NaBiTi2O6 (BNT) in I4mm
functional: r2SCAN meta-GGA
atomic volume: 12.6 Å³ per atom

AlRhRuSc in F-43m
functional: DFT (PBE)
ΔE_f: -0.82 eV atom⁻¹

sulvanite-type copper tantalum telluride
functional: r2SCAN+rVV10
density ρ: 7.12 g/cc
formation energy ΔE_cp relative to the most competing phases: -70 meV atom⁻¹
cohesive energy of the solid: 4.14 eV atom⁻¹

TlCl (thallium monochloride) in R-3
functional: HSE06+D3
net magnetization: 0.00 μB/atom

Ga3CuLa in I4mm
functional: r2SCAN meta-GGA
ΔE_f: -0.61 eV atom⁻¹

CuFe2S3 in Imm2
functional: r2SCAN meta-GGA
largest atomic magnetic moment: 3.27 μ_B
saturation magnetization: 0.00 T
magnitude of the spin polarization at the Fermi level: 0.0 %
E(lowest non-FM order) − E(FM): -275 meV per magnetic atom
experiment: CuFe2S3 (orthorhombic cubanite, Pnma): ordered moment = 3.2 μB (single crystal, for Fe, neutron diffraction)

LiNaB2O4 in P21
functional: r2SCAN meta-GGA
shear modulus: 28 GPa
Young's modulus: 68 GPa

CoCuBr4 in P-42c
functional: r2SCAN+rVV10
remark: the magnetic order is undecided
net magnetization: 0.00 μB/atom

NiBSe in P213
functional: DFT (PBE)
atomic volume: 12.8 Å³ per atom

TlAuCa3 in I4mm
functional: r2SCAN meta-GGA
net magnetization: 0.00 μB/atom

AgPt4NiCa4 in Pmmm, non-spin-polarized
functional: r2SCAN meta-GGA
ΔE_f: -0.78 eV atom⁻¹

PdK2ClF3 in P1
functional: r2SCAN meta-GGA
ΔE_f: -2.17 eV atom⁻¹

Sr(OH)Cl (strontium chloride hydroxide) in P63mc
functional: r2SCAN+rVV10
atomic volume: 18.2 Å³ per atom

KFeAs2 in Cm
functional: r2SCAN meta-GGA
ΔE_f: -0.37 eV atom⁻¹

Ba2CdTl3 in P3m1
functional: r2SCAN meta-GGA
ΔE_f: -0.47 eV atom⁻¹

FeLiRb2O4 in Cmc21
functional: PBE0
ΔE_f: -1.47 eV atom⁻¹

AuLi3O in Pm-3m
functional: r2SCANh
theoretical band gap E_g: 1.57 eV

BiNi9 in I4/mmm
functional: r2SCAN meta-GGA
ΔE_f: 0.03 eV atom⁻¹

zircon (ZrSiO4)
functional: PBE0
ΔE_f: -3.30 eV atom⁻¹
experiment: formation enthalpy = -2024 kJ/mol (298 K, NIST-JANAF thermochemical tables)

VMnO3 in Im-3
functional: r2SCAN meta-GGA
largest atomic magnetic moment: 4.53 μ_B
saturation magnetization: 0.82 T
magnitude of the spin polarization at the Fermi level: 100 %
E(lowest non-FM order) − E(FM): -17 meV per magnetic atom

hexagonal diplatinum silicide
functional: r2SCAN meta-GGA
atomic volume: 14.6 Å³ per atom
experiment: Pt2Si (I4/mmm): volume = 15.49 Å³/atom (diffraction)

OsTc2C in P3m1
functional: r2SCAN meta-GGA
shear modulus: 243 GPa
Young's modulus: 602 GPa

CsSnI3 (caesium tin iodide) in Pnma
functional: r2SCAN+rVV10
atomic volume: 45.5 Å³ per atom
experiment: volume = 43.59 Å³/atom (300 K, diffraction)

NaRbSiF6 in P42/mmc
functional: r2SCAN meta-GGA
ΔE_f: -3.34 eV atom⁻¹

Be3SiB2 in Pn-3m
functional: DFT (PBE)
atomic volume: 8.6 Å³ per atom

PdNiF4 in Cmmm
functional: r2SCAN+U
net magnetization: 0.00 μB/atom

Cd2Au2U in I4/mmm
functional: DFT (PBE)
atomic volume: 22.9 Å³ per atom

CoNb2O6 (cobalt(II) niobate) in C2/c
functional: r2SCAN+U
remark: the magnetic order is undecided
net magnetization: 0.33 μB/atom

WLaCaKO6 in F-43m
functional: r2SCAN meta-GGA
ΔE_f: -2.83 eV atom⁻¹

Fe2ClF5 in I41md
functional: r2SCAN+U
largest atomic magnetic moment: 4.04 μ_B
saturation magnetization: 0.00 T
E(lowest non-FM order) − E(FM): -94 meV per magnetic atom

FeZnO2 in P-4m2
functional: r2SCAN+U
net magnetization: 0.00 μB/atom

TlLaO2 in P-3m1
functional: r2SCAN+rVV10
atomic volume: 19.1 Å³ per atom